compound	space group	system	experiment	functional	remark	result
Ti2HF	P-4m2, No. 115	-	-	DFT-PBE	-	DOS within ~0.2 eV of EF 0.538 states/eV per atom; Fermi velocity averaged over the Fermi surface 2.109 10⁵ m/s
KLaTi2O6	Fm-3m, No. 225	-	-	GW (G0W0 from PBEsol)	-	calculated energy band gap 3.27 eV
SrPbTi2O6	Pmm2, No. 25	under 12 GPa pressure	-	DFT-PBE	doubtful	directionally averaged hole effective mass (harmonic mean) 0.869 m_e
WTi3Si4	Pmm2, No. 25	-	-	PET-MAD-S 1.6 (machine-learned potential)	-	B0 144 GPa
Fe7Ni	Cmmm	-	-	PET-OMat-S (machine-learned potential)	without LO-TO splitting	ω_max(Γ) 305 cm^-1
AlGe2TaO6	Fm-3m	-	-	DFT-PBE	doubtful	directionally averaged hole effective mass (harmonic mean) 1.417 m_e
cubic BaZrO3	Pm-3m, No. 221	8 GPa, initial space group Pm-3m	BaZrO3 (cubic perovskite, Pm-3m) at ambient pressure: band gap = 5.3 eV	GW (G0W0 from PBE)	-	calculated energy band gap 4.78 eV
Li2O	Pn-3m	-	Li2O (Fm-3m): optical gap = 6.6 eV (optical absorption)	HSE03	-	calculated energy band gap 4.12 eV